Simulation summary

With GGA-PBEsol, we obtain for HfZr2NbN4 (P-6m2) (remark: without LO-TO splitting) a highest optical phonon frequency at Γ of 658 cm^-1.

Calculations on HfNiSi (F-43m) (at 8 GPa) with GGA-PBE (remark: without LO-TO splitting) yield a highest optical phonon frequency at Γ of 320 cm^-1.

Calculations on NbRu2Al (Fm-3m) (at 9 GPa) with PET-OMAD-S (machine-learned potential) (remark: without LO-TO splitting) yield a highest optical phonon frequency at Γ of 326 cm^-1.

With GGA-PBEsol, we obtain for LuN (Fm-3m) (remark: without LO-TO splitting) a highest optical phonon frequency at Γ of 235 cm^-1. Measurements on LuN (Fm-3m) find a highest zone-centre phonon of 273 cm⁻¹ (film, far-infrared FTIR).